Calculated properties

Compound & Symmetry & Case & Theory & Average volume per atom [Å^3/atom] & experiment \\
\hline
Sc2Mn21C6 & Fm-3m & - & PBE & 10.2 & - \\
Cs2AgBiIBr5 & I4mm & at 2 GPa & PBEsol & 34.0 & - \\
LaCu$_{2}$ & P6/mmm & - & PBEsol & 19.8 & volume 20.81 Å³/atom (diffraction) \\
ordered CdS$_{0.5}$Se$_{0.25}$Te$_{0.25}$ & Cm & - & PBEsol & 27.8 & - \\
In$_{2}$AlN$_{2}$Sb & Imm2 & - & AM05 & 19.1 & - \\
Sc3InN4 & C2/m & +0.75% uniaxial strain along [001] & PBE & 11.9 & - \\
HfZr$_{2}$Ni$_{3}$Al$_{3}$ & Amm2 & +3% biaxial strain parallel to (001) & MACE-MPA-0 (machine-learned potential) & 16.4 & - \\
Ag$_{2}$CdPb & F$\bar{4}$3m & - & revPBE & 23.2 & - \\
PdNiSi$_{2}$ & P2$_{1}$/m & +0.5% biaxial strain parallel to (001) & PBEsol & 13.3 & - \\
Co$_{3}$Pd$_{3}$In$_{2}$Bi$_{2}$ & Pmm2 & - & PBEsol & 17.7 & - \\
Cd$_{2}$MnZnTe$_{4}$ & Cm & uniaxial strain ∥ [100]: +1% & PBEsol & 31.7 & - \\
ordered PbS$_{0.5}$Te$_{0.25}$Se$_{0.25}$ & Pm & - & LDA & 27.7 & - \\